DFT results

K3Rh2 [P3] was studied in r²SCAN, where its volume equals 49.7 Å^3/atom.
Within r²SCAN, tetragonal MoCo [P4/mmm] is found to have a volume of 13.1 Å^3/atom.
Within r²SCAN+rVV10, FeScGeSe5 [P-1] is found to have a volume of 26.1 Å^3/atom.
Within r²SCAN, rhombohedral phosphorus pentoxide [R3] is found to have a volume of 15.9 Å^3/atom. Measurements on P4O10 (Pnma) find a volume of 11.69 Å³/atom (diffraction).
trigonal Eu$_{3}$Hf$_{3}$Sb$_{4}$ [P$\bar{3}$1m] was studied in r²SCAN, where its volume equals 29.6 Å^3/atom.
Within r²SCAN+rVV10, triclinic MoTe [P$\bar{1}$] is found to have a volume of 23.2 Å^3/atom.
Within r²SCAN, tetragonal MnCo$_{2}$Ir [P4/nmm] is found to have a volume of 12.4 Å^3/atom.
BaGa2TiO6 [C2/c] was studied in r²SCAN, where its volume equals 13.3 Å^3/atom.
Within r²SCAN, Sn3Si [P21/c] is found to have a volume of 31.6 Å^3/atom.
V3Se5 [C2/m] was studied in r²SCAN+rVV10, where its volume equals 20.1 Å^3/atom.
Within r²SCAN+rVV10, orthorhombic BiScSnO$_{5}$ [P2$_{1}$2$_{1}$2$_{1}$] is found to have a volume of 12.8 Å^3/atom.
Within r²SCAN, hexagonal Be$_{2}$SiON$_{2}$ [P6$_{3}$mc] is found to have a volume of 8.1 Å^3/atom.